According to PBEsol+D3(BJ), LiZn<sub>2</sub>GaSe<sub>4</sub> [I-42m] has a theoretical smallest direct gap of 1.757 eV.
According to r²SCAN0+SOC, Ba<sub>2</sub>MgS<sub>3</sub> [P-3m1] has a theoretical smallest direct gap of 4.318 eV.
At the DD-RSH-CAM level, Ga<sub>5</sub>PAs<sub>4</sub> [I-4m2] (+1.6% biaxial strain in the (001) plane) shows a theoretical smallest direct gap of 1.299 eV. Experimentally, unstrained GaP0.2As0.8 (alloy, F-43m) has a band gap of 1.65 eV (300 K, direct, electroreflectance).
According to HSE06, Mg<sub>2</sub>Zn<sub>3</sub>Se<sub>5</sub> [I-4m2] has a theoretical smallest direct gap of 2.797 eV.
According to HSE06, Ca<sub>2</sub>InSbO<sub>6</sub> [C2/m] (+1.6% biaxial strain in the (100) plane) has a theoretical smallest direct gap of 3.831 eV. Experiment gives unstrained Ca2InSbO6 (P21/c) a band gap of 4.5 eV (powder, diffuse reflectance).
At the r²SCAN+D4 level, dilithium oxide [Fm-3m] (+4.5% uniaxial strain along [001]) shows a theoretical smallest direct gap of 5.917 eV.
According to HSE06, AgCuTl<sub>2</sub>S<sub>4</sub> [I-42m] (+1.2% biaxial strain in the (001) plane) has a theoretical smallest direct gap of 0.158 eV, an energy relative to the unstrained cell of 1.213 meV/atom and a mean in-plane stress, positive in tension of 0.697 GPa.
According to DD-RSH-CAM, trititanium tetranitride [I-43d] (on the lattice of Zr3N4) has a theoretical smallest direct gap of 1.230 eV.
At the MGGAC level, SrInGeH [P3m1] (on the lattice of SrInSnH) shows a theoretical smallest direct gap of 0.854 eV.
At the r²SCAN level, FrSr2F5 [I4/mmm] shows a theoretical smallest direct gap of 6.442 eV.
According to r²SCAN, ScIn<sub>3</sub>GaN<sub>5</sub> [R3m] (-0.75% biaxial strain in the (0001) plane) has a theoretical smallest direct gap of 0.786 eV.
According to DD-RSH-CAM, strontium dioxide [Immm] has a theoretical smallest direct gap of 6.731 eV.
At the evGW0@r²SCAN level, FeRu<sub>3</sub>Ga<sub>12</sub> [Amm2] (+2.4% biaxial strain in the (001) plane) shows a theoretical smallest direct gap of 0.407 eV.
According to optB88-vdW, Sr<sub>3</sub>Ti<sub>2</sub>ZrO<sub>9</sub> [P-3m1] (+2.4% biaxial strain in the (0001) plane) has a theoretical smallest direct gap of 2.205 eV.
According to HSE06, Mg<sub>3</sub>Hg<sub>2</sub>O<sub>5</sub> [C2/m] has a theoretical smallest direct gap of 1.173 eV.
At the r²SCAN level, beryllium telluride [F-43m] (-1% uniaxial strain along [001]) shows a theoretical smallest direct gap of 3.966 eV. When unstrained BeTe (F-43m) is measured, the smallest direct gap is 4.1 eV (298 K).